When ordered Ta0.25Nb0.75N in Pm is calculated with GGA-PBE (remark: without LO-TO splitting), the highest-frequency Γ mode without LO–TO splitting is 604 cm-1. When L10 CoNi in P4/mmm (at 15 GPa) is calculated with MEAM (force field) (remark: without LO-TO splitting), the highest-frequency Γ mode without LO–TO splitting is 347 cm-1. We ran SevenNet-l3i5 (machine-learned potential) on HfPbSi2O8 in Pmmm (remark: without LO-TO splitting) and found that its highest-frequency Γ mode without LO–TO splitting is 855 cm-1. We ran PET-OMAD-S (machine-learned potential) on HfSi5Ge5C in Cm (remark: without LO-TO splitting) and found that its highest-frequency Γ mode without LO–TO splitting is 704 cm-1. We ran MACE-MPA-0 (machine-learned potential) on PbAs2Sb2O9 in I4/mmm (remark: without LO-TO splitting) and found that its highest-frequency Γ mode without LO–TO splitting is 783 cm-1. When In2Ga2SeTe3 in Pmm2 is calculated with MACE-MPA-0 (machine-learned potential) (remark: without LO-TO splitting), the highest-frequency Γ mode without LO–TO splitting is 119 cm-1. When Sr3FeTeO7 in I4mm is calculated with CHGNet 0.3.0 (machine-learned potential) (remark: without LO-TO splitting), the highest-frequency Γ mode without LO–TO splitting is 535 cm-1. When KHV2O6 in R3 is calculated with GGA-PBEsol (remark: without LO-TO splitting), the highest-frequency Γ mode without LO–TO splitting is 1219 cm-1. We ran MACE-MPA-0 (machine-learned potential) on TiWO5 in Pmn21 (remark: without LO-TO splitting) and found that its highest-frequency Γ mode without LO–TO splitting is 880 cm-1. When Cu4In3Sn in Pmm2 is calculated with PET-OMat-S (machine-learned potential) (remark: without LO-TO splitting), the highest-frequency Γ mode without LO–TO splitting is 187 cm-1. When lead zirconate in P4mm is calculated with GGA-PBEsol (remark: without LO-TO splitting), the highest-frequency Γ mode without LO–TO splitting is 551 cm-1. We ran DFT-LDA on B2 CoFe in Pm-3m (under 4.5 GPa pressure) (remark: without LO-TO splitting) and found that its highest-frequency Γ mode without LO–TO splitting is 244 cm-1. We ran GGA-PBE on tantalum digermanide in P6222 (remark: without LO-TO splitting) and found that its highest-frequency Γ mode without LO–TO splitting is 239 cm-1. We ran GGA-PBEsol on MgAgSb in F-43m (+2.4% biaxial strain in the (001) plane) (remark: without LO-TO splitting) and found that its highest-frequency Γ mode without LO–TO splitting is 194 cm-1. When InAlAsSb in R3m is calculated with GGA-PBE (remark: without LO-TO splitting), the highest-frequency Γ mode without LO–TO splitting is 331 cm-1. We ran PET-OMAD-S (machine-learned potential) on CuRh2N2Cl2 in R3m (remark: without LO-TO splitting) and found that its highest-frequency Γ mode without LO–TO splitting is 688 cm-1. When Ba3CaH8 in Pm-3m is calculated with GGA-PBE (remark: without LO-TO splitting), the highest-frequency Γ mode without LO–TO splitting is 961 cm-1. We ran vdW-DF-cx on Cr3GaO in Pm-3m (under 10 GPa pressure) (remark: without LO-TO splitting) and found that its highest-frequency Γ mode without LO–TO splitting is 550 cm-1. We ran PET-OMat-S (machine-learned potential) on In2AlSbAs2 in I-4m2 (remark: without LO-TO splitting) and found that its highest-frequency Γ mode without LO–TO splitting is 317 cm-1. We ran MEAM (force field) on rock-salt TiN in Fm-3m (+1.5% biaxial strain in the (110) plane) (remark: without LO-TO splitting) and found that its highest-frequency Γ mode without LO–TO splitting is 543 cm-1. When ordered W0.5Mo0.5O3 in Amm2 is calculated with CHGNet 0.3.0 (machine-learned potential) (remark: without LO-TO splitting), the highest-frequency Γ mode without LO–TO splitting is 869 cm-1. When ordered Si0.5Ge0.5 in Imm2 is calculated with PET-OMAD-S (machine-learned potential) (remark: without LO-TO splitting), the highest-frequency Γ mode without LO–TO splitting is 445 cm-1. In the lab, Si0.5Ge0.5 (diamond-type random alloy, Fd-3m) shows a highest zone-centre phonon of 490 cm⁻¹ (film, 300 K, Raman scattering). We ran GGA-PBEsol on sodium magnesium fluoride in Pnma (biaxial ε_∥ = +0.75%, (001) plane) (remark: without LO-TO splitting) and found that its highest-frequency Γ mode without LO–TO splitting is 479 cm-1. We ran SevenNet-0 (machine-learned potential) on CsLaCl4 in R-3m (at 4.5 GPa) (remark: without LO-TO splitting) and found that its highest-frequency Γ mode without LO–TO splitting is 248 cm-1.